First-principles data

[DFT-r2SCAN] Ag2BaS4Sn [#23], Fe_Sn, 1 of 4 replaced (remark: doubtful: the moment doesn't fit the electron count, so bands are partly filled on this k-mesh): total magnetization of the cell = 5.022 μ_B, maximum site-projected spin moment = 3.711 μ_B
[PBE+rVV10L] FeGeNiSi [#4], (100) slab, 4.5 Å thick film (remark: doubtful): EA = 4.74 eV
[r²SCAN+rVV10] B1 lead(II) telluride, (110) slab, 18.2 Å thick film: EA = 3.96 eV; vs experiment: PbTe (Fm-3m): electron affinity 4.6 eV (photoemission)
[DFT-PBEsol] BaAuAs [P63/mmc]: a-axis lattice constant = 4.541 Å, lattice parameter c = 9.023 Å; vs experiment: a = 4.535, c = 9.027 Å (diffraction)
[DFT-PBE] CsCl-type CoTi, (110) slab, 10.5 Å thick film: ⟨dNN⟩ = 2.504 Å, distance between the top and bottom atomic planes of the slab = 8.528 Å, minimum interatomic distance = 2.377 Å
[DFT-r2SCAN] tantalum digermanide [#153], As_Ge, 1 of 18 replaced (remark: doubtful: it includes the strain energy of another functional's geometry): energy of substitution = 0.07 eV
[MACE-MPA-0 (machine-learned potential)] GaInN2 [#156], neutral Va_In (site 1 of 3), 36-atom supercell, referenced to the pure elements: E_f = 5.32 eV
[DFT-PBE] ferroelectric sodium nitrite, (110) slab, 5.9 Å thick film: surface energy γ = 0.15 J/m^2